First-principles data

Calculations on ordered YSc0.5In0.5N2 (P4/mmm) with optB86b-vdW yield an average volume per atom of 13 Å³ per atom.
With MACE-MPA-0 (machine-learned potential), we obtain for CsNa2Bi (Pmmn) an average volume per atom of 41 Å³ per atom.
Calculations on In2B2N3As (Pmm2) with BEEF-vdW yield an average volume per atom of 14 Å³ per atom.
With HSE06, we obtain for La2RhSe (R-3m) an average volume per atom of 28 Å³ per atom.
With r²SCAN, we obtain for 4H-ZnS (P63mc) (at 2.5 GPa) an average volume per atom of 19 Å³ per atom. When ZnS (4-layer polytype, P63mc) at ambient pressure is measured, the volume is 19.81 Å³/atom (diffraction).
Calculations on TiGeO4 (I41/a) with r²SCAN+D3(BJ)-ATM yield an average volume per atom of 9 Å³ per atom.
With PET-OMAD-S (machine-learned potential), we obtain for ordered CdS0.25Se0.75 (Pmn21) (under 6 GPa) an average volume per atom of 25 Å³ per atom.
With HSE06, we obtain for WSi2C3 (Imm2) (+1.5% uniaxial strain along [001]) an average volume per atom of 11 Å³ per atom.
Calculations on RbO2Cl (Cmcm) (ε_biax = +0.5% in the (001) plane) with SevenNet-0 (machine-learned potential) (remark: doubtful: it relaxed to a cell whose proportions differ from the given one's by over 8%) yield an average volume per atom of 22 Å³ per atom.
Calculations on ordered Mg0.25Zn0.75S0.25Se0.75 (Pmm2) with PET-OMAD-S (machine-learned potential) yield an average volume per atom of 22 Å³ per atom.
With PET-MAD-S 1.6+D3(BJ) (machine-learned potential), we obtain for ZnSiP2 (P-4m2) an average volume per atom of 19 Å³ per atom.
With TPSSh, we obtain for LiH (R3m) (ε_biax = -3% in the (0001) plane) an average volume per atom of 7 Å³ per atom. Experiment gives unstrained LiH (Fm-3m) a volume of 8.45 Å³/atom (diffraction).
Calculations on Ca6ZrSe8 (Fm-3m) (under 1 GPa) with r²SCAN+D3(BJ)-ATM yield an average volume per atom of 26 Å³ per atom.
With PET-OMat-S (machine-learned potential), we obtain for SnPb5C2 (I-4) an average volume per atom of 29 Å³ per atom.
With HSE06, we obtain for ZrIn3 (I4/mmm) (ε_biax = -1.2% in the (001) plane) an average volume per atom of 22 Å³ per atom.
With r²SCAN, we obtain for ordered Cd0.25Mg0.75S0.5Te0.5 (Pm) an average volume per atom of 28 Å³ per atom.